Simulation summary

r2SCAN meta-GGA gives UNBr [P4/nmm] a density of 8.37 g/cm³, an energy relative to competing phases of -101 meV/atom, a cohesive energy of 5.70 eV atom⁻¹ and a density of states at the Fermi level of 0.47 per eV per atom.
DFT (PBE) predicts that tetragonal RbPrTe4 [P4/nbm] has a density of 5.35 g/cm³ and an energy relative to competing phases of -1 meV/atom.
DD-RSH-CAM with spin-orbit coupling predicts that cubic silver monoiodide (AgI) [Fm-3m] has a calculated VBM–CBM gap of 2.17 eV. Experimentally, AgI (phase not stated) has a band gap of 2.8 eV (298 K).
r2SCAN+D4 predicts that BiCl3 [P21/c] has a volume of 26.2 Å3/atom. In the lab, BiCl3 (Pna21) shows a volume of 27.58 Å³/atom (diffraction).
HSEsol gives tetragonal lithium perchlorate (LiClO4) [I-42m] a volume of 12.2 Å3/atom. Experiment gives LiClO4 (Pnma) a volume of 12.05 Å³/atom (diffraction).
r2SCAN meta-GGA predicts that orthorhombic Ti2N2IBr [Pmmn] has a magnetization M of 0.00 Bohr magnetons per atom.
HSE06 hybrid DFT predicts that orthorhombic Na2CdS2 [Ibam] has a calculated VBM–CBM gap of 2.74 eV.
r2SCAN meta-GGA predicts that tetragonal Mn2Th3N6 [I4/mmm] has a volume of 14.1 Å3/atom.
r2SCAN meta-GGA gives cubic Ru2MnIn [Fm-3m] a formation enthalpy of -0.04 eV atom⁻¹.
r2SCAN+U predicts that monoclinic NiInF6 [P2/c] (remark: the magnetic order is undecided) has a magnetization M of 0.00 Bohr magnetons per atom.
an independent-particle absorption spectrum (r2SCAN+rVV10, shifted to HSE06's gap) gives tetragonal europous sulfate (EuSO4) [I41/a] (gap: HSE06, wavelength: 589, thickness: 500) a ν_d of 41.0.
DFT (PBE) predicts that tetragonal Tl2GeTe5 [I4/mcm] has a magnetization M of 0.00 Bohr magnetons per atom.